First-principles data

DFT-PBEsol predicts that Ba5 Se4 Te1 [I4/m] has an E_f of -2.00 eV/atom.
DFT-r2SCAN gives Cr4 Mg1 [I4/m] (remark: doubtful: the reference from which the result counts may be unsound) an E_f of 0.57 eV/atom.
rev-vdW-DF2 gives Hf1 S2 Te2 W1 [P-3m1] an average volume per atom of 22.2 Å^3/atom.
DFT-PBEsol gives C1 Si8 Sn5 [R3m] an E_f of 0.39 eV/atom.
DFT-PBEsol gives ZrTiO4 [P-421m] (remark: doubtful) a total (electronic + ionic) dielectric constant of 201.1. Measurements on ZrTiO4 (phase not stated) find a static permittivity of 39 (ceramic, cation-ordered, at 8.6 GHz).
optB88-vdW predicts that tetragonal LaVO4 [I41/amd] (remark: doubtful) has a directionally averaged hole effective mass (harmonic mean) of 1.582 m_0.
optPBE-vdW predicts that face-centered tetragonal In has an average volume per atom of 28.3 Å^3/atom. Measurements on it find a volume of 26.14 Å³/atom (diffraction).
DFT-r2SCAN predicts that Hf3 Mn2 Pd1 [P4/mmm] has an average volume per atom of 16.3 Å^3/atom.
DFT-r2SCAN predicts that Ir1 V5 [Cmmm] ((100) biaxial strain, ε = -1.5%) has a N(E) within ~0.2 eV of EF of 0.681 states/eV per atom and a direction-averaged in-plane stress σip (positive for tension) of -5.805 GPa.
PET-OMat-S (machine-learned potential) predicts that Mg1 Pb2 Se4 Zn1 [I-4] has a stiffness matrix element C11 of 49.69 GPa, a stiffness matrix element C12 of 36.52 GPa, a stiffness matrix element C13 of 33.35 GPa, a stiffness matrix element C33 of 39.55 GPa and a stiffness matrix element C44 of 6.11 GPa.
DFT-r2SCAN gives Co4PtNi4 [I4/mmm] (-1.2% uniaxial strain along [100]) a unit cell dimension c of 3.595 Å, a density of 11.02 g/cm³, a mean nearest-neighbour (NN) spacing of 2.413 Å, a shortest Ni–neighbor distance in the first coordination shell of 2.437 Å, a longest Ni bond length in the first coordination shell of 2.592 Å and a mean ε_trans of 0.351 %.
DFT-HSE06 gives Ca4 Li1 Nb2 O12 Ta1 [I4/mmm] a calculated lowest direct band-gap energy E_dir of 4.248 eV.
SCAN predicts that RuAgP [F-43m] has a N(E) within ~0.2 eV of EF of 0.522 states/eV per atom and a mean magnitude of the group velocity on the Fermi surface of 5.932 10⁵ m/s.
DFT-PBEsol predicts that B2 Fe2 Mn1 [P4/mbm] has an E_f of -0.34 eV/atom.
EAM (force field) predicts that Al5 Ni1 Ti1 W1 [P2] (+1.5% uniaxial strain parallel to [010]) (remark: doubtful: it relaxed to a cell whose proportions differ from the given one's by over 8%) has a total energy per atom referenced to zero strain of 1.065 meV atom⁻¹ and a tension-positive uniaxial stress of 1.369 GPa.
DFT-PBEsol gives Ce2 Zn17 [R-3m] a calculated bandgap of 0.00 eV. Experiment gives it a band gap of 0 eV (a metal, no gap).
rev-vdW-DF2 predicts that Se8 Sn3 Ta1 [P2/m] has a density of 6.307 g/cm³, a mean nearest-neighbour (NN) spacing of 2.680 Å, a length of lattice vector a of 6.763 Å, a b of 3.772 Å, a unit cell dimension c of 12.06 Å and a cell angle beta (conventional cell) of 90.40 deg.
DFT-HSE06 gives cubic K2TeBr6 [Fm-3m] (-1% uniaxial strain along [001]) a calculated lowest direct band-gap energy E_dir of 2.873 eV, a total energy per atom referenced to zero strain of 0.113 meV atom⁻¹ and a tension-positive uniaxial stress of -0.119 GPa.
DFT-r2SCAN gives Co5 Mo1 Ta6 [Immm] (remark: not the ground state) a N(E) within ~0.4 eV of EF of 0.482 states/eV per atom, a degree of spin polarisation around EF of 50.69 % and a largest local magnetic moment (spin contribution) of 1.682 μ_B.
r2SCAN+rVV10 gives MnCo4MgAl2 [Pmmm] (remark: doubtful: it includes the strain energy of another functional's geometry) an E_f of -0.22 eV/atom.
HSE12s gives Ag2 Au3 Mg1 Sc1 [C2] a calculated bandgap of 0.00 eV.
HSE06+D3(BJ) gives HfZrSnS3Se3 [Cm] a calculated lowest direct band-gap energy E_dir of 1.634 eV and a 50th-percentile optical transition energy of 5.020 eV.
TM predicts that TiNb6C2N5 [Imm2] has a calculated bandgap of 0.00 eV.
MACE-MPA-0 (machine-learned potential) gives C4 Ge5 Si7 [Pm] an average volume per atom of 15.6 Å^3/atom.